{"compound": "SiSe2", "space_group": "Ibam", "method": "RPBE+D3", "remark": "doubtful: it includes the strain energy of another functional's geometry", "formation energy [eV per atom]": -0.44, "measured": "formation enthalpy = -180 kJ/mol (298 K, thermochemical tables)"}
{"compound": "ordered SnS₁.₂₅Se₀.₇₅", "space_group": "P3m1", "system": "Br_Se defect (site 3 of 3), with 16.7% bromine", "method": "PBE+D3(BJ)", "lattice constant a [Å]": 3.733, "lattice constant c [Å]": 23.79, "mean distance from the doped site to its 3 nearest neighbours [Å]": 2.950, "change in volume per atom [%]": 1.266}
{"compound": "ferroelectric LiTaO₃", "space_group": "R3c", "method": "r2SCAN", "formation energy [eV per atom]": -2.95, "measured": "formation enthalpy = -1419.2 kJ/mol, or -2.9418 eV/atom (hexagonal, 298 K)"}
{"compound": "Bi1 Cu1 O1 Se1 (100)", "space_group": "P4/nmm", "system": "7.8 Å slab", "method": "LDA", "remark": "doubtful: it includes the strain energy of another functional's geometry", "surface energy [J/m²]": 0.58}
{"compound": "CuPt-ordered In₀.₅Ga₀.₅As", "system": "As_In⁰ defect, 28-atom simulation cell", "method": "mBJ", "remark": "doubtful", "net spin moment of the cell [μB]": 0.000}
{"compound": "Mo1 S6 W2", "system": "2D sheet", "method": "HSE06@PBE", "ionization potential [eV]": 5.93}
{"compound": "O4 Sn1 W1", "space_group": "I4₁md", "method": "r2SCAN", "density of states within about 0.4 eV of the Fermi level [states/eV per atom]": 0.501}
{"compound": "Cd2 Te3 Zn1", "space_group": "Cmc2₁", "method": "MACE-MPA-0 (machine-learned potential)", "shear modulus (Hill average) [GPa]": 14.45, "Young's modulus (Hill average) [GPa]": 38.42, "Poisson's ratio (Hill average)": 0.330, "longitudinal speed of sound in a polycrystal [km/s]": 3.236, "transverse speed of sound in a polycrystal [km/s]": 1.631, "elastic Debye temperature [K]": 167.6}
{"compound": "ordered Ta₀.₅Nb₀.₅OS", "space_group": "Cm", "system": "2D sheet, 2L", "method": "PBE+D3(BJ)", "cleavage energy [J/m²]": 0.48}
{"compound": "NaLiAg2Cl4", "space_group": "Pmm2", "method": "PBEsol", "longitudinal speed of sound in a polycrystal [km/s]": 3.723, "transverse speed of sound in a polycrystal [km/s]": 1.740, "elastic Debye temperature [K]": 215.3}
{"compound": "Bi1 Ge1 Sb1 Te4", "space_group": "R3m", "system": "2D sheet, 1 monolayer", "method": "rVV10", "remark": "doubtful", "ionization potential [eV]": 5.27}
{"compound": "N1 Nb1 Ta1 (100)", "space_group": "P4/nmm", "system": "6.2 Å slab", "method": "LDA", "remark": "doubtful: it includes the strain energy of another functional's geometry", "surface energy [J/m²]": 3.02}